First-principles data

Formula, Symmetry, System, Theory, Remark, Result, measured
intermetallic HfCo2Au, "P4/mmm, #123", -, PET-OMat-S (machine-learned potential), -, VRH shear modulus G 90.09 GPa; E_VRH 229.7 GPa; elastic tensor component C11 265.4 GPa; elastic tensor component C12 114.4 GPa; elastic tensor component C13 130.3 GPa; elastic tensor component C33 247.8 GPa, -
B4AsN3, "P-43m, #215", -, rev-vdW-DF2, -, "E_mix (ref. BN and BAs, both F-43m) 660.5 meV atom⁻¹", -
1T-PtS2, P-3m1, -, M05-2X, -, theoretical minimum direct energy gap 3.806 eV, -
BaSr2NiO4 (barium strontium nickel oxide), "C2/c, #15", under 5 GPa pressure, optB88-vdW, -, maximum local spin moment 1.245 μ_B, -
In3Al2NP4, Imm2, -, GFN1-xTB (tight binding), -, lowest zone-center optical phonon frequency (negative if imaginary) 49.80 1/cm, -
Hf2SiGeO8, "I-4m2, #119", -, PET-OMat-S (machine-learned potential), -, "E_mix (ref. HfSiO4 and HfGeO4, both I41/amd) 6.632 meV atom⁻¹", -
BaMn2Sb2 (barium manganese antimonide), "Fmmm, #69", -, PBEsol+DMFT, -, theoretical energy gap 0.00 eV, "BaMn2Sb2 (tetragonal ThCr2Si2-type, I4/mmm): band gap 0.41 eV (four-probe electrical resistivity)"
InSnO3, P-31m, -, rVV10, -, formation energy from the elements -1.50 eV atom⁻¹, -
CoFBr, "P2_1/m, #11", -, HISS, -, theoretical energy gap 4.46 eV, -
AgRhS2 (silver rhodium sulfide), "R-3m, #166", -, PBEsol+DMFT, -, largest persistent d-electron local moment in the paramagnet 0.000 μ_B; instantaneous d-shell moment (maximum over sites) 1.162 μ_B, -
Cd3SbCl3, Pm, -, MACE-MPA-0 (machine-learned potential), -, VRH shear modulus G 4.46 GPa; E_VRH 12.17 GPa; highest phonon frequency at q = 0 for the cell used in the calculation 215.7 1/cm; ν (Hill average) 0.363; isotropic aggregate V_P 2.421 km s⁻¹; polycrystalline shear wave velocity 1.123 km s⁻¹, -
Ba2SrSb2AsP3, "Cm, #8", -, HSE, -, volume per atom 29.2 Å3/atom, -
intermetallic Sc2RuPt, "P4/mmm, #123", +1% biaxial strain parallel to (100), r²SCAN, without LO-TO splitting, highest phonon wavenumber at q = 0 (without LO–TO splitting) 326 1/cm, -
Ge2As2Te5, P-3m1, "-2.25% uniaxial strain along [11-20], other dimensions held", HSE, doubtful, theoretical minimum direct energy gap 0.513 eV, -
CsZnP, P63/mmc, -, r²SCAN, -, reciprocal of the direction-averaged inverse hole effective mass 0.221 m_e, -
fergusonite YNbO4, -, -, GW (G0W0 from r2SCAN), -, theoretical energy gap 5.45 eV, band gap 4.4 eV (transmittance)
CdGaAlSeS2Te, "P1, #1", -, rVV10, -, volume per atom 26.6 Å3/atom, -
HgZn5Se2Te4, "P3m1, #156", -, GGA-PBEsol, -, volume per atom 27.1 Å3/atom, -
CdI2-type HfSe2, -, "-3.6% equibiaxial strain in (0001), other strain components zero", HSE06+D3(BJ), -, theoretical minimum direct energy gap 1.835 eV, "unstrained HfSe2 (1T, P-3m1): smallest direct gap 2.02 eV (reflectivity)"
MoSi2-type Ti2Pd, "I4/mmm, #139", +0.75% biaxial strain parallel to (110), HSE, without LO-TO splitting, highest phonon wavenumber at q = 0 (without LO–TO splitting) 323 1/cm, -
intermetallic HfIrAu2, "P4/mmm, #123", -, PET-OMAD-S (machine-learned potential), without LO-TO splitting, highest phonon wavenumber at q = 0 (without LO–TO splitting) 159 1/cm, -
TiMn2Ga, Fm-3m, "+2.4% biaxial strain in the (001) plane, other dimensions held", GGA-PBEsol, doubtful, lowest zone-center optical phonon frequency (negative if imaginary) 194.3 1/cm, -
intermetallic Ta2Nb5, "R-3m, #166", -, MACE-MPA-0 (machine-learned potential), without LO-TO splitting, highest phonon wavenumber at q = 0 (without LO–TO splitting) 209 1/cm, -
CsPbBiCl6 (cesium lead bismuth chloride), "P312, #149", -, HISS, -, theoretical minimum direct energy gap 4.839 eV, -
VNi2Si2 (vanadium nickel silicide), "I4/mmm, #139", in the unit cell of TaNi2Si2, HSE, without LO-TO splitting, highest phonon wavenumber at q = 0 (without LO–TO splitting) 565 1/cm, -
Mo3Al, Immm, -, GGA-PBEsol, -, formation energy from the elements -0.09 eV atom⁻¹, -
CdCN2, "C2/m, #12", -, rVV10, -, formation energy from the elements -0.01 eV atom⁻¹, -
Ti2Se (titanium selenide), "P6_3/mmc, #194", -, GGA-PBEsol, without LO-TO splitting, highest phonon wavenumber at q = 0 (without LO–TO splitting) 330 1/cm, -
Nb6SbAl, Pm-3, on the lattice of Nb6WAl, rev-vdW-DF2, -, density of states within about 0.2 eV of the Fermi energy 1.346 states/eV per atom, -
MgRh2Si (magnesium rhodium silicide), "P4/mmm, #123", -, LDA+SOC, -, density of states within about 0.2 eV of the Fermi energy 0.393 states/eV per atom; average Fermi velocity 4.432 10⁵ m/s, -
CoIr3Sb4Te4, "R3, #146", +1.2% biaxial strain parallel to (0001), HSE, -, theoretical minimum direct energy gap 1.397 eV; E_strain 4.925 meV atom⁻¹; direction-averaged in-plane stress σ_ip (positive for tension) 2.983 GPa, -
Cd3Zn4Se7 (cadmium zinc selenide), "R3m, #160", -, r²SCAN, -, "lowest zone-center optical phonon frequency (negative if imaginary) 21.18 1/cm; mean phonon thermal conductivity κ_ph at a temperature of 300 K 4.888 W/(m K); lattice contribution to the thermal conductivity normal to the c axis at 300 K 5.253 W/(m K); κ_L,c(300 K) 4.157 W/(m K); lattice thermal conductivity (κ_xx + κ_yy + κ_zz)/3 at 300 K with one isotope per element 5.013 W/(m K)", -